First-principles data

At the r2SCAN+U+rVV10 level, PdFeBi<sub>2</sub>O<sub>6</sub> (space group P1, No. 1) shows a largest atomic moment of 3.87 μB, a magnetisation of 0.00 T and a lead of parallel spins over the best other order of -171 meV per magnetic atom.

At the r2SCAN+rVV10 level, Cr<sub>2</sub>PdRb<sub>2</sub>Te<sub>4</sub> (space group Fddd, No. 70) shows a largest atomic moment of 3.52 μB, a magnetisation of 0.00 T and a lead of parallel spins over the best other order of -74 meV per magnetic atom.

At the r2SCAN level, AlCoFeCr (space group P4/nmm, No. 129) shows a largest atomic moment of 2.43 μB, a magnetisation of 0.26 T, a size of the spin polarisation at Fermi level of 65 % and a lead of parallel spins over the best other order of -167 meV per magnetic atom. Measurements on AlCoFeCr (alloy, Pm-3m) find a saturation moment per atom of 0.5175 μB (saturation magnetization at 5 K).

At the r2SCAN level, Ti<sub>3</sub>Si (space group I-4, No. 82) shows a largest atomic moment of 0.40 μB, a magnetisation of 0.00 T, a size of the spin polarisation at Fermi level of 0.00 % and a lead of parallel spins over the best other order of -6 meV per magnetic atom.

At the r2SCAN+rVV10 level, PdGaF7 (space group Immm) shows a largest atomic moment of 0.96 μB, a magnetisation of 0.00 T and a lead of parallel spins over the best other order of -9 meV per magnetic atom.

At the r2SCAN+U+rVV10 level, TaFe<sub>3</sub>O<sub>7</sub> (space group R-3m, No. 166) (remark: the magnetic order is undecided) shows a largest atomic moment of 4.08 μB, a magnetisation of 0.39 T and a lead of parallel spins over the best other order of -62 meV per magnetic atom.

According to r2SCAN, Co<sub>6</sub>Cu<sub>3</sub>Se<sub>8</sub> (space group P-4m2, No. 115) has a largest atomic moment of 2.19 μB, a magnetisation of 0.00 T, a size of the spin polarisation at Fermi level of 0.00 % and a lead of parallel spins over the best other order of -120.5 meV per magnetic atom.

According to r2SCAN+rVV10, pyrochlore Tc<sub>2</sub>Bi<sub>2</sub>O<sub>7</sub> has a largest atomic moment of 1.56 μB, a magnetisation of 0.00 T and a lead of parallel spins over the best other order of -142 meV per magnetic atom.

At the r2SCAN+rVV10 level, ScFe<sub>2</sub>SbS<sub>5</sub> (space group C2/m, No. 12) shows a largest atomic moment of 3.32 μB, a magnetisation of 0.00 T and a lead of parallel spins over the best other order of -51 meV per magnetic atom.

At the r2SCAN+U level, MnCaO<sub>3</sub> (space group Pnma, No. 62) shows a largest atomic moment of 2.53 μB, a magnetisation of 0.00 T and a lead of parallel spins over the best other order of -20 meV per magnetic atom. Experiment gives it an ordered moment of 2.7 μB (perovskite, for Mn, 97% of Mn as Mn4+).

According to r2SCAN, MnAl3Ge (space group Pmm2) has a largest atomic moment of 3.14 μB, a magnetisation of 0.00 T, a size of the spin polarisation at Fermi level of 1 % and a lead of parallel spins over the best other order of -78 meV per magnetic atom.

According to r2SCAN, RuHfZnO<sub>6</sub> (space group P-42<sub>1</sub>m, No. 113) (remark: the magnetic order is undecided) has a largest atomic moment of 1.04 μB, a magnetisation of 0.22 T, a size of the spin polarisation at Fermi level of 100 % and a lead of parallel spins over the best other order of 2.5 meV per magnetic atom.

At the r2SCAN+U+rVV10 level, RuZrNi<sub>2</sub>Cl<sub>12</sub> (space group Pc, No. 7) (remark: the magnetic order is undecided) shows a largest atomic moment of 1.67 μB, a magnetisation of 0.06 T, a size of the spin polarisation at Fermi level of 100 % and a lead of parallel spins over the best other order of -1 meV per magnetic atom.

At the r2SCAN level, L12 PtNi<sub>3</sub> (space group Pm-3m, No. 221) shows a largest atomic moment of 0.90 μB, a magnetisation of 0.70 T, a size of the spin polarisation at Fermi level of 76 % and a lead of parallel spins over the best other order of 82 meV per magnetic atom. In the lab, it shows a saturation moment per atom of 0.38 μB (Cu3Au type (L1_2), ordered, annealed, ordered; extrapolated to 0 K).

According to r2SCAN, Co<sub>13</sub>Y<sub>3</sub>B<sub>2</sub> (space group P6/mmm, No. 191) has a largest atomic moment of 1.92 μB, a magnetisation of 0.88 T, a size of the spin polarisation at Fermi level of 67 % and a lead of parallel spins over the best other order of 4 meV per magnetic atom.

According to r2SCAN, BaAc3Mn4O12 (space group I4/mmm) has a largest atomic moment of 3.22 μB, a magnetisation of 0.71 T, a size of the spin polarisation at Fermi level of 100 % and a lead of parallel spins over the best other order of 84 meV per magnetic atom.

According to r2SCAN+U, Mo<sub>2</sub>FeO<sub>4</sub> (space group I4<sub>1</sub>/amd, No. 141) has a largest atomic moment of 3.37 μB, a magnetisation of 0.00 T and a lead of parallel spins over the best other order of -167 meV per magnetic atom.

At the r2SCAN level, AlCo<sub>4</sub>Fe<sub>4</sub>MnTi<sub>3</sub>Si<sub>3</sub> (space group R3m, No. 160) shows a largest atomic moment of 3.16 μB, a magnetisation of 0.38 T and a size of the spin polarisation at Fermi level of 98 %.

According to r2SCAN, VHf<sub>2</sub>N<sub>4</sub> (space group Pnma, No. 62) (remark: the magnetic order is undecided) has a largest atomic moment of 0.71 μB, a magnetisation of 0.14 T, a size of the spin polarisation at Fermi level of 74 % and a lead of parallel spins over the best other order of 3 meV per magnetic atom.

According to r2SCAN, BaLa5Ga3 (space group P21/c) has a largest atomic moment of 0.24 μB, a magnetisation of 0.08 T, a size of the spin polarisation at Fermi level of 81 % and a lead of parallel spins over the best other order of 8 meV per magnetic atom.

At the r2SCAN level, Mo<sub>2</sub>SrO<sub>6</sub> (space group P-1, No. 2) (remark: the magnetic order is undecided) shows a largest atomic moment of 0.06 μB, a magnetisation of 0.00 T, a size of the spin polarisation at Fermi level of 4 % and a lead of parallel spins over the best other order of 0.0 meV per magnetic atom.

At the r2SCAN level, Zn<sub>2</sub>Co<sub>3</sub>Fe<sub>3</sub> (space group Amm2, No. 38) shows a largest atomic moment of 2.95 μB, a magnetisation of 1.64 T, a size of the spin polarisation at Fermi level of 35 % and a lead of parallel spins over the best other order of 189.6 meV per magnetic atom.

According to r2SCAN, MoSr<sub>2</sub>OS<sub>3</sub> (space group P1, No. 1) has a largest atomic moment of 0.54 μB, a magnetisation of 0.00 T, a size of the spin polarisation at Fermi level of 58 % and a lead of parallel spins over the best other order of -17 meV per magnetic atom.

At the r2SCAN+U level, WMn<sub>2</sub>O<sub>4</sub> (space group Fd-3m, No. 227) shows a largest atomic moment of 4.22 μB, a magnetisation of 1.09 T and a lead of parallel spins over the best other order of -83 meV per magnetic atom.

According to r2SCAN, Ba2RuO3N (space group Immm) has a largest atomic moment of 0.40 μB, a magnetisation of 0.00 T, a size of the spin polarisation at Fermi level of 0.00 % and a lead of parallel spins over the best other order of -12 meV per magnetic atom.

At the r2SCAN level, Ta<sub>11</sub>CrN<sub>12</sub> (space group P-62m, No. 189) shows a largest atomic moment of 1.74 μB, a magnetisation of 0.00 T, a size of the spin polarisation at Fermi level of 0.00 % and a lead of parallel spins over the best other order of -27 meV per magnetic atom.

According to r2SCAN, PtNiCo<sub>2</sub> (space group Cmcm, No. 63) has a largest atomic moment of 2.14 μB, a magnetisation of 1.27 T, a size of the spin polarisation at Fermi level of 58 % and a lead of parallel spins over the best other order of 102 meV per magnetic atom.

At the r2SCAN level, TiOs3O8 (space group Immm) (remark: the magnetic order is undecided) shows a largest atomic moment of 0.16 μB, a magnetisation of 0.04 T, a size of the spin polarisation at Fermi level of 14 % and a lead of parallel spins over the best other order of 0.0 meV per magnetic atom.

According to r2SCAN, L21 SnFeRu<sub>2</sub> has a largest atomic moment of 3.35 μB, a magnetisation of 0.86 T and a size of the spin polarisation at Fermi level of 8 %. Experiment gives SnFeRu2 (Fm-3m) an ordered moment of 3.16 μB (for Fe, at 15 K, by neutron diffraction, on a powder) and a saturation moment per atom of 0.825 μB (Heusler, 77 K, in a field of 7 kOe).

According to r2SCAN+rVV10, IrAsO<sub>5</sub> (space group C2/m, No. 12) (remark: the magnetic order is undecided) has a largest atomic moment of 0.74 μB, a magnetisation of 0.25 T and a size of the spin polarisation at Fermi level of 25 %.

According to r2SCAN, CrV<sub>3</sub>Zr<sub>4</sub>As<sub>4</sub> (space group Pm, No. 6) has a largest atomic moment of 2.79 μB, a magnetisation of 0.05 T and a size of the spin polarisation at Fermi level of 28 %.

According to r2SCAN+rVV10, Ru<sub>2</sub>CuOI<sub>6</sub> (space group P2/c, No. 13) (remark: the magnetic order is undecided) has a largest atomic moment of 0.65 μB, a magnetisation of 0.03 T and a size of the spin polarisation at Fermi level of 62 %.